First-principles data

According to RPBE, antiperovskite La3InO(100) (remark: on the La2O side of (100), next to La) has an E_ads(dissociated N2, adjacent fragments, RPBE) of -2.62 eV.

At the r2SCAN meta-GGA level, tetragonal VWHg in P4/nmm shows a theoretical density of 14.12 g cm⁻³, an E_coh of 4.23 eV per atom and a N(EF) of 0.342 per eV per atom.

According to r²SCAN+rVV10, zinc-blende BeS(110) has a specific surface energy of 0.9 J m-2.

At the r2SCAN meta-GGA level, rhombohedral Ta6WFe6(0001) in R-3m (remark: on the Ta side of (0001), next to Ta and W) shows an energy of dissociatively adsorbed CH4 with adjacent fragments, using the r²SCAN functional of -0.92 eV.

At the r²SCAN+rVV10 level, rhombohedral RaCN2(11-26) in R-3m shows a specific surface energy of 0.6 J m-2.

At the r²SCAN+D4 level, Ta4TeSe7S in P3m1 shows a volume of 27 Å^3/atom.

According to r²SCAN+rVV10, trirutile Al2TeO6(201) has a specific surface energy of 1.9 J m-2.

According to HSE06 hybrid DFT, orthorhombic Ag2Si3O7 in Cmc21 has a calculated bandgap of 3.1 eV.

At the SCAN level, monoclinic Zr6Pb2C3Bi4 in C2/m shows a net magnetization of 0.0 μB per atom.

At the r2SCAN meta-GGA level, orthorhombic WIr(011) in Pmma shows a specific surface energy of 3.1 J m-2.

At the r²SCAN+rVV10 level, FeAlVO4 in Imma shows a net magnetization of 0.3 μB per atom.

According to r2SCAN meta-GGA, monoclinic GaAl(BO3)2 in P2/c has an E_f of -2.6 eV per atom.

At the r2SCAN meta-GGA level, rhombohedral NiAl6TiO12 in R-3 shows an E_f of -3.1 eV per atom.

At the r²SCAN+D4 level, monoclinic Lu4Hf3S12 in C2/m shows a volume of 23 Å^3/atom.

According to r²SCAN+rVV10, Cu2HgSnTe4 in Pnma has a bulk elastic modulus of 30 GPa.

At the r2SCAN meta-GGA level, tetragonal Ru2AlSi(101) in P4/mmm shows a specific surface energy of 2.6 J m-2.

At the r2SCAN meta-GGA level, a neutral O vacancy in CaCu3Ti2Ta2O12 in Pn-3 shows a change in total cell magnetization due to one vacancy of -2 μ_B.

At the r2SCAN meta-GGA level, neutral V(N) in orthorhombic Hf2SnN4 in Imma (under nitrogen-rich conditions) shows an E_f of 3.4 eV.

According to r2SCAN meta-GGA, Na2S2O7 in P-1 has a volume of 13 Å^3/atom. As measured, it has a volume of 12.47 Å³/atom (diffraction).

According to r²SCAN+U, rhombohedral Al3MoO6 in R-3 has a net magnetization of 0.0 μB per atom.

According to r2SCAN meta-GGA, Hf2AuC in Cmcm (species: Fe) has an energy released on reaction with solid Fe of 0.08 eV per Fe atom and a weight gain in the first step of iron uptake of 2.0 %.

According to HSE06 hybrid DFT, rhombohedral Y2Bi12InIrO24 in R-3 has a calculated bandgap of 2.1 eV.

According to r²SCAN+rVV10, triclinic Bi2Sn5O13 in P-1 has a net magnetization of 0.0 μB per atom.

At the r2SCAN meta-GGA level, orthorhombic Lu2Ir3Al9 in Cmcm shows a G of 90 GPa and a modulus of elasticity of 224 GPa.